DFT-PBE predicts that the (10-10) surface plane of hexagonal close-packed Ni (12.9 Å thick layer) has a mean density of states in a window of roughly ±0.2 eV centred on E_F of 2.015 states/eV per atom, a degree of spin polarisation around E_F of -83.31 % and a max. atomic spin moment m_s of 0.711 μB.
DFT-r2SCAN predicts that the (001) surface plane of beta-Ga2O3 (22.6 Å thick layer) has a ⟨d_NN⟩ of 1.851 Å, a geometric slab thickness excluding atomic radii of 21.61 Å and a minimum atomic pair distance r_min of 1.785 Å.
DFT-PBE predicts that the (100) surface of Fe2Ni (space group C2/m) (6.1 Å film) has a net magnetization of 2.03 Bohr magnetons per atom.
HSEsol predicts that a 2D form of ordered Bi2S1.5Te1.5 has a conduction band minimum below the vacuum level of 4.90 eV.
DFT-PBEsol gives the (001) surface plane of bismuth oxide (Bi2O3) (space group P-42_1c) (5.5 Å thick layer) a ⟨d_NN⟩ of 2.115 Å, a geometric slab thickness excluding atomic radii of 4.839 Å and a minimum atomic pair distance r_min of 2.087 Å.
DFT-PBEsol predicts that indium gallium aluminum oxide (In2GaAlO6) (space group R-3) has a lowest zone-center optical phonon frequency (negative if imaginary) of 94.93 cm⁻¹, a relative permittivity ε_r (electronic contribution, averaged over directions) of 4.589 and a long-wavelength refractive index n_∞ averaged over polarisation directions of 2.142.
DFT-PBE predicts that the (11-20) surface plane of rhombohedral NbLiO3 (space group R3c) (10.4 Å thick layer) has a specific surface energy of 0.91 J/m^2.
DFT-r2SCAN predicts that HfZrGe2O8 (space group P422) has a calculated density of 7.343 g/cm^3, a ⟨d_NN⟩ of 1.855 Å, a lattice constant a of 5.113 Å, a lattice parameter c of 4.697 Å and an average distance from Ge to its 4 nearest neighbors of 1.787 Å.
DFT-PBE gives the (11-20) surface plane of GeSiCSn (space group R3m) (3.7 Å thick layer) an ionisation energy of 4.78 eV.
PET-OMat-S (machine-learned potential) predicts that the (11-20) surface of AuPdSn2 (space group P-3m1) (6.3 Å film) has a specific surface energy of 0.65 J/m^2.
WC predicts that bcc Hg has an atomic volume of 24.4 Å³/atom. Measurements on Hg (P21/c) find a volume of 45.13 Å³/atom (diffraction).
DFT-PBEsol gives V_Ti^0 in TiSiC2 (space group R3m) (simulation box of 28 atoms) a calculated largest E_g near the Fermi energy of 0.304 eV and a calculated HOMO-LUMO gap of 0.000 eV.